Simulation summary

Calculations on BaAg2GaAl intermetallic (Imm2) with DFT (r2SCAN) yield a reflectance at a wavelength of 450 nm of 58 %, a reflectance at a wavelength of 550 nm of 61 %, a reflectance at a wavelength of 633 nm of 64 % and a reflectance at a wavelength of 650 nm of 65 %. Calculations on LaYAu4 intermetallic (C2/m) with DFT (r2SCAN) yield a mean Bader basin volume V_Bader of La of 20.8 Å3, a mean Bader basin volume V_Bader of Y of 14.3 Å3 and a mean Bader basin volume V_Bader of Au of 25.3 Å3. Calculations on potassium thallium manganese bromide (KTl2MnBr6) (P-1) with r²SCAN+U+rVV10 yield an on-site magnetic moment m_Mn of 4.01 Bohr magnetons. Calculations on silver indium uranium telluride (AgInUTe3) (Cmcm) with r²SCAN+rVV10 yield a magnetic moment per atom of 0.00 Bohr magnetons per atom. With DFT (r2SCAN), we obtain for lanthanum manganese ruthenium arsenide (LaMnRuAs2) (I-4m2) a V/N of 19.4 Å3/atom. Calculations on scandium iridium silicide (Sc2Ir3Si) (P63/mmc) with DFT (r2SCAN) yield a volume-normalised absorption cross-section of a small spherical particle in water over 400–700 nm of 12 μm²/μm³ and a volume-normalised absorption cross-section of a small spherical particle in water over 700–1350 nm of 4.5 μm²/μm³. With DFT (r2SCAN), we obtain for strontium palladium copper silicide (SrPdCu2Si) (Imm2) a real part ε_1 of the complex permittivity for 633 nm light of -5.1 and an imaginary part of the relative permittivity at 633 nm of 13. Calculations on rubidium silver palladium bromide (Rb3Ag2PdBr9) (P-3m1) with r²SCAN+rVV10 yield a reflectance at a wavelength of 450 nm of 9 %, a reflectance at a wavelength of 550 nm of 26 %, a reflectance at a wavelength of 633 nm of 37 % and a reflectance at a wavelength of 650 nm of 37 %. Calculations on Ce2RuZn4 intermetallic (P4/nmm) with DFT (r2SCAN) yield a mean Bader basin volume V_Bader of Ce of 20.9 Å3, a mean Bader basin volume V_Bader of Ru of 20.7 Å3 and a mean Bader basin volume V_Bader of Zn of 17.3 Å3. With r²SCAN+rVV10, we obtain for cesium erbium zinc telluride (CsErZnTe3) (Cmcm) an average net Bader charge per Cs atom of 0.78 e, an average net Bader charge per Er atom of 1.80 e, an average net Bader charge per Zn atom of 0.53 e and an average net Bader charge per Te atom of -1.04 e. With r²SCAN+rVV10, we obtain for niobium dioxide bromide (NbO2Br) (Pnma) a mean Bader basin volume V_Bader of Nb of 9.6 Å3, a mean Bader basin volume V_Bader of O of 13.1 Å3 and a mean Bader basin volume V_Bader of Br of 33.3 Å3. With DFT (r2SCAN), we obtain for barium scandium nickel phosphide (BaScNi4P4) (P4/mmm) a barium 5p occupation number per atom of 6.0, a centre of gravity of the occupied Ba 5p states with respect to the Fermi energy of -13.68 eV, a scandium 3d occupation number per atom of 2.0, a centre of gravity of the occupied Sc 3d states with respect to the Fermi energy of -2.68 eV, a nickel 3d occupation number per atom of 8.9 and a centre of gravity of the occupied Ni 3d states with respect to the Fermi energy of -2.56 eV. With DFT (r2SCAN), we obtain for CaPt3Si2 (C2/m) an elastic stiffness C46 of 2.1 GPa. With r²SCAN+U, we obtain for bismuth manganese vanadium oxide (BiMnVO5) (P-1) a largest sphere-integrated spin magnetic moment of 4.03 Bohr magnetons and an altermagnetic stabilisation energy, min E_other − min E_AM of -2.5 meV per magnetic atom. Measurements on ZnS0.2Se0.8 (P63mc) find a band gap of 2.84 eV (nanostructure, UV-vis absorption edge). Calculations on Zn5Se4S (R3m) with GW (G₀W₀@r²SCAN) yield a calculated minimum direct band gap of 2.75 eV, a quasi-particle pole strength at the valence band top of 0.78, a spectral weight of the quasiparticle peak at the CBM of 0.81, a calculated band gap with SOC of 2.63 eV and a calculated lowest direct energy gap with spin–orbit effects of 2.63 eV. With r²SCAN+SOC, we obtain for sodium lithium thallium fluoride (NaLiTlF5) (C2/c) an energy separation of the spin-split valence bands of 0.00 meV, a VB spin-splitting coefficient α of 0.00 eV Å, a conduction-band spin splitting of 0.00 meV and a conduction band spin splitting parameter α_c of 0.00 eV Å. With DFT (r2SCAN), we obtain for sodium silver palladium chloride (NaAgPdCl6) (P42nm) an electron effective mass m* of 0.91 m_e. With r²SCAN+U, we obtain for strontium cobalt tantalum oxide (Sr3Co2TaO9) (C2) an electron effective mass m* of 1.20 m_e. Calculations on C13H13N3O4 (P21) with r²SCAN+rVV10 yield a nearest-neighbour bond length d(H–N) of 1.01 Å, a nearest-neighbour bond length d(C–H) of 1.08 Å, a nearest-neighbour bond length d(O–N) of 1.23 Å, a nearest-neighbour bond length d(C–O) of 1.26 Å, a nearest-neighbour bond length d(C–N) of 1.37 Å and a shortest C–C bond length of 1.38 Å. Calculations on calcium lanthanum iron oxide (CaLa3Fe4O12) (Pm) with r²SCAN+U yield a largest sphere-integrated spin magnetic moment of 3.81 Bohr magnetons and an altermagnetic stabilisation energy, min E_other − min E_AM of -28 meV per magnetic atom. Calculations on indium antimonide (In3Sb2) (P-3m1) with r²SCAN+rVV10 yield a volume-normalised absorption cross-section of a small spherical particle in water over 400–700 nm of 10 μm²/μm³ and a volume-normalised absorption cross-section of a small spherical particle in water over 700–1350 nm of 3.1 μm²/μm³. Calculations on calcium iridium carbide (Ca2IrC2) (P-3m1) with DFT (r2SCAN) yield an E_f of -0.37 eV/atom. With r²SCAN+U, we obtain for manganese hexafluorotitanate (MnTiF6) (R-3) a V/N of 14.0 Å3/atom. With DFT (r2SCAN), we obtain for the 155Gd Mössbauer spectrum of GdLuS3 (Cmcm) a Gd isomer shift relative to the SmPd3 source of 0.59 mm/s, a quadrupolar coupling constant at the Gd nucleus of -4.67 mm/s, an EFG tensor eigenvalue V_zz for Gd of -10.6 ×10²¹ V/m² and a Gd-site field-gradient asymmetry parameter of 0.93. Calculations on Sc6N2S (C2/m) with DFT (r2SCAN) yield an elastic stiffness C46 of 27.8 GPa. Calculations on Ag2Zn8Ga intermetallic (C2/m) with DFT (r2SCAN) yield an average net Bader charge per Ag atom of -0.31 e, an average net Bader charge per Zn atom of 0.09 e and an average net Bader charge per Ga atom of -0.13 e. With DFT (r2SCAN), we obtain for Tl2AgBiF6 (C2/m) a nearest-neighbour bond length d(Bi–F) of 2.26 Å, a nearest-neighbour bond length d(Ag–F) of 2.41 Å and a nearest-neighbour bond length d(Tl–F) of 2.74 Å. With r²SCAN+U, we obtain for pyrochlore Mn2Sc2O7 an average net Bader charge per Mn atom of 2.04 e, an average net Bader charge per Sc atom of 2.15 e and an average net Bader charge per O atom of -1.20 e. With DFT (r2SCAN), we obtain for KTl3(CO3)4 (R32) a DOS at the Fermi level (SOC included) of 0.22 per eV per atom. With r²SCAN+rVV10, we obtain for Tl5SbS6 (C2/m) a sulfur 3p occupation number per atom of 4.6 and an occupied S 3p band center relative to the valence band maximum of -2.91 eV. Calculations on Ca3Mn2Si4O14 (C2/c) with r²SCAN+U yield a b-axis hole effective mass of 8.4 m_e and a c-axis hole effective mass of 42 m_e. Calculations on Mn2VGa (Fm-3m) with DFT (r2SCAN) yield an E_f of -0.31 eV/atom.